Formula; Symmetry; Case; Method; Remark; Result; experiment
CO8Si2Sn; C2, monoclinic; under biaxial strain of +1.5% in the (010) plane; HSE06@PBE; -; theoretical Eg^dir 4.736 eV; -
Ga3AlAs4; P3m1; +0.75% uniaxial strain along [0001]; PBE+D3+SOC; -; theoretical energy gap 0.57 eV; Ga0.75Al0.25As (alloy, F-43m): band gap = 1.81 eV (film, 300 K, direct, reflectivity)
zinc-blende SeZn; F-43m, cubic; under biaxial strain of +1% in the (001) plane; Stillinger-Weber (force field); -; average volume per atom 23.0 Å3/atom; unstrained SeZn (F-43m): volume = 22.76 Å³/atom (diffraction)
LuO4Sb; P21212, orthorhombic; -; WC; -; hole effective mass (harmonic mean over directions) 1.587 m₀; -
ZrSSe; -; sheet; PBEsol; -; effective mass of electrons 0.39 m₀; -
Sn2F3I; Cmcm; +1% uniaxial strain along [100], other dimensions held; HSE06@PBE; -; theoretical energy gap 3.04 eV; -
NaMgAs; P4/nmm; -1.5% uniaxial strain along [100]; r2SCAN; -; average volume per atom 22.6 Å3/atom; unstrained NaMgAs (P4/nmm): volume = 23.18 Å³/atom (diffraction)
1T-HfSe2; -; under biaxial strain of -1.5% in the (0001) plane; HSE03; -; theoretical Eg^dir 1.742 eV; unstrained HfSe2 (1T, P-3m1): smallest direct gap = 2.02 eV (reflectivity)
wurtzite BeTe; -; under biaxial strain of +1.5% in the (0001) plane; PET-MAD-S 1.6 (machine-learned potential); -; "E(ε) − E(0) 4.096 meV atom⁻¹; mean in-plane stress (negative in compression) 1.874 GPa"; -
PbSnCl4; C2/m; -; rev-vdW-DF2; doubtful; hole effective mass (harmonic mean over directions) 3.308 m₀; -
Al4Sb3As; P-43m; -; PBE; without LO-TO splitting; maximum zone-center phonon frequency (no LO-TO splitting) 342 cm⁻¹; -
C2CaHfNi2; P-4m2, tetragonal; -; PBE; -; electronic density of states near the Fermi level (within about 0.2 eV) 0.524 states/eV per atom; -
KInF4; I-4m2; -; LDA; "doubtful; without LO-TO splitting"; maximum zone-center phonon frequency (no LO-TO splitting) 536 cm⁻¹; -
S2Sn; -; free-standing 2D crystal; HSE06@PBE; -; theoretical Eg^dir 2.708 eV; -
half-Heusler HfNiSi; -; under biaxial strain of -0.75% in the (001) plane; PET-OMat-S (machine-learned potential); without LO-TO splitting; maximum zone-center phonon frequency (no LO-TO splitting) 315 cm⁻¹; -
Ba3B2As4; P212121; at 6 GPa; PBEsol; -; effective mass of electrons 0.36 m₀; -